When Ti3Y5N8 in R-3m ([1-100] axis strained by +1.6%, remaining dimensions unchanged) is calculated with r2SCAN meta-GGA, the density of states within about 0.4 eV of the Fermi level is 0.287 states/eV per atom, the energy relative to the unstrained cell is 3.774 meV/atom and the uniaxial stress, positive in tension is 5.925 GPa.

We ran PBEsol+DMFT on Zn3CoTi8 in P4/mmm and found that its largest lasting moment of a d shell in the paramagnet is 0.303 μB, its largest instantaneous moment of a d shell is 1.698 μB and its mass enhancement of the quasiparticles is 1.238.

When CrRu2ZnHg in Pmmn is calculated with optB86b-vdW (remark: doubtful: it includes the strain energy of another functional's geometry), the formation energy is 0.17 eV per atom.

We ran r2SCAN meta-GGA on LuLaO3 in Pm-3m and found that its density is 7.964 g/cm³, its mean distance to the nearest neighbour is 2.288 Å, its lattice constant a is 4.226 Å and its mean distance from the Lu site to its 6 nearest neighbours is 2.113 Å.

We ran HLE16 on Cs2PbHgCl6 in I4/mmm and found that its calculated band gap is 2.26 eV.

When BiLi3Se4 in Cmmm is calculated with HSE06 hybrid DFT (remark: doubtful: it includes the strain energy of another functional's geometry), the formation energy is -0.69 eV per atom.

We ran r²SCAN+rVV10 on CoSr2O2Cl2 in I4/mmm and found that its magnetic moment is 0.40 μB per atom.

When ordered HgS0.5Se0.25Te0.25 in P3m1 is calculated with DFT (PBEsol), the volume is 28.6 Å³ per atom.

We ran HSE06 hybrid DFT on ZnAsP in R3m (remark: doubtful: it includes the strain energy of another functional's geometry) and found that its formation energy is 0.22 eV per atom.

We ran HSE06+D3(BJ) on C2H7ClN4O5 in P21/c (at 6 GPa) and found that its calculated smallest direct gap is 6.509 eV.

We ran HSE06 hybrid DFT on AsNi2GaO6 in R3 (in the SbNi2GaO6 lattice) and found that its calculated band gap is 2.61 eV.

We ran r²SCAN+D3(BJ)-ATM+SOC on C10H14O4Pt in P-1 (remark: doubtful) and found that its hole mass (harmonic mean over directions) is 2.878 m_e.

We ran r²SCAN+SOC on Al4NiRh2 in R-3m (under biaxial strain of -4.5% in the (0001) plane) and found that its calculated band gap is 0.00 eV.

When MgHgZnS3 in P3m1 is calculated with HSE06@PBE, the calculated band gap is 1.93 eV.

When Nb2CaSe6 in C2/m is calculated with SCAN, the calculated band gap is 0.74 eV.

We ran DSH on CO2 in P4_2/mnm (at 1 gigapascals) and found that its calculated band gap is 11.91 eV.

We ran HSE06 hybrid DFT on KFr3Br4 in Cmmm and found that its volume is 48.8 Å³ per atom.

When VAu2 in Cmcm (-1.5% biaxial strain in the (001) plane, other dimensions held) is calculated with DFT (PBEsol) (remark: doubtful: the cell's symmetry or starting geometry may have kept it from a lower structure), the energy relative to the unstrained cell is 9.661 meV/atom.

When Ga2CuPtSr in P4/nmm (under biaxial strain of +0.5% in the (001) plane) is calculated with HSE06 hybrid DFT (remark: doubtful), the density of states within about 0.2 eV of the Fermi level is 0.390 states/eV per atom.

When Sb4Te3 in R-3m (under biaxial strain of -2.25% in the (0001) plane) is calculated with r²SCAN+D3(BJ), the strain normal to the (0001) plane is 3.208 %.

We ran DFT (PBEsol) on ordered Sc0.4In0.2Ga0.4N in R3m and found that its volume is 10.8 Å³ per atom.

We ran PET-OMat-S (machine-learned potential) on NiCoFe8 in P3m1 (remark: without LO-TO splitting) and found that its highest zone-center phonon is 292 cm⁻¹.

When CaLaSe2 in P4/mmm (+1.5% biaxial strain in the (001) plane, other dimensions held) is calculated with DFT (PBEsol), the calculated band gap is 0.00 eV.

When InAuSTe in R3m is calculated with optB88-vdW (remark: without LO-TO splitting), the highest zone-center phonon is 199 cm⁻¹.

We ran HSE06+D3(BJ) on ErSBr in Pmmn and found that its magnetic moment is 1.00 μB per atom.

We ran HSE06+D3 on CTe2 in P4_2/mnm and found that its calculated smallest direct gap is 2.367 eV.

When CoAg in P4/mmm is calculated with SevenNet-l3i5 (machine-learned potential), the volume is 14.7 Å³ per atom.

When In7Sn2 in P-31m is calculated with DFT-LDA, the density of states within about 0.2 eV of the Fermi level is 0.542 states/eV per atom.

When ordered In0.5Al0.5BP2 in P3m1 (under biaxial strain of -1.5% in the (0001) plane) is calculated with DFT (PBEsol), the volume is 16.3 Å³ per atom.

When ZrMn6Ge6 in P6/mmm (spins parallel) is calculated with HSE06 hybrid DFT, the density of states within about 0.4 eV of the Fermi level is 0.318 states/eV per atom and the largest spin moment on one atom is 3.952 μB. In experiments on ZrMn6Ge6 (P6/mmm), the ordered moment is 2.15 μB (for Mn, 2 K, neutron powder diffraction).

We ran DFT-LDA on Rh3Mn2Sb in P-3m1 (under biaxial strain of +3% in the (0001) plane) and found that its density of states within about 0.2 eV of the Fermi level is 0.641 states/eV per atom, its spin polarisation near the Fermi level is -8.54 % and its largest spin moment on one atom is 3.907 μB.

We ran DFT-LDA on Ga6NP4As in P3m1 (remark: doubtful: it includes the strain energy of another functional's geometry) and found that its formation energy is -0.30 eV per atom.